La11O26V4 (space group P-1, No. 2); r²SCAN+U; ΔEf: -3.46 eV/atom
FeGa8Zr2 (space group P4/mmm, No. 123); DFT-r2SCAN; ΔEf: -0.39 eV/atom
Ca24ZrTi3O32 (space group Pm-3m); r²SCANh; ΔEf: -3.30 eV/atom
Ca3Al3SbSi2O14 (space group P321); DFT-HSE06; ΔEf: -2.93 eV/atom
P2Sr (space group P21/c, No. 14); DFT-HSE06; ΔEf: -0.89 eV/atom
Bi8In7LuO24 (space group P1, No. 1); r²SCANh; ΔEf: -1.64 eV/atom
AlCdInS4 (space group I-4, No. 82); r²SCAN+rVV10; ΔEf: -0.96 eV/atom
Fe5Ni4 (space group I4/mmm, No. 139); DFT-r2SCAN; ΔEf: -0.05 eV/atom
In27BiP26 (space group F-43m); r²SCAN+rVV10; ΔEf: -0.33 eV/atom
AuCa2Ga5 (space group Cmcm, No. 63); DFT-r2SCAN; ΔEf: -0.55 eV/atom
Pt2SrZn9 (space group I41/amd, No. 141); DFT-r2SCAN; ΔEf: -0.43 eV/atom
AuIn15S8Se16 (space group Cm, No. 8); r²SCAN+rVV10; ΔEf: -0.54 eV/atom
ScPd (space group Pm-3m), no spin; DFT-r2SCAN; ΔEf: -0.91 eV/atom [experiment: ScPd (Pm-3m): formation enthalpy = -178 kJ/mol (give or take 0.023, by direct synthesis calorimetry)]
Mn3ReO6 (space group Pc); DFT-r2SCAN; ΔEf: -1.85 eV/atom
Ho6O12Os (space group R-3, No. 148); r²SCAN+rVV10; ΔEf: -3.43 eV/atom
CdMo12O48Zn11 (space group C2, No. 5); r²SCANh; ΔEf: -1.96 eV/atom
NdPtSi (space group I41md); DFT-r2SCAN; ΔEf: -1.24 eV/atom
CrRbSe2 (space group R3m, No. 160); r²SCAN+rVV10; ΔEf: -1.10 eV/atom
NSc4Si2 (space group Pbam, No. 55); DFT-r2SCAN; ΔEf: -0.95 eV/atom
AgAlMg2S4 (space group Pmn21, No. 31); r²SCAN+rVV10; ΔEf: -1.28 eV/atom
S3SbSc (space group R3m, No. 160); r²SCAN+rVV10; ΔEf: -1.19 eV/atom
BaGd2O5Zn (space group Pnma, No. 62); DFT-r2SCAN; ΔEf: -3.09 eV/atom
AuCs4 (space group Cmmm, No. 65); r²SCAN+rVV10; ΔEf: -0.12 eV/atom
magnesium sulphide (space group F-43m, No. 216); DFT-r2SCAN; ΔEf: -1.65 eV/atom [experiment: MgS (Fm-3m): formation enthalpy = -79.4 kcal/mol, or -1.72 eV/atom (298 K)]
ordered Sr0.875Ca0.125ZrB2O6 (space group R-3, No. 148); r²SCAN0; ΔEf: -3.23 eV/atom
B2NbNi (space group Pnma, No. 62); DFT-r2SCAN; ΔEf: -0.67 eV/atom
AlCe2Ge6 (space group C2/m, No. 12); DFT-r2SCAN; ΔEf: -0.49 eV/atom
BaRh2Si9 (space group C2/c, No. 15); DFT-PBEsol; ΔEf: -0.47 eV/atom
Hf7Se (space group Fm-3m, No. 225); DFT-r2SCAN; ΔEf: -0.04 eV/atom
In3Sr (space group P63/mmc, No. 194); DFT-r2SCAN; ΔEf: -0.43 eV/atom
Ba8Bi8In8O48RhSr7 (space group P1, No. 1); B3LYP; ΔEf: -1.91 eV/atom
F9Rh2Sc (space group P321, No. 150); DFT-r2SCAN; ΔEf: -2.58 eV/atom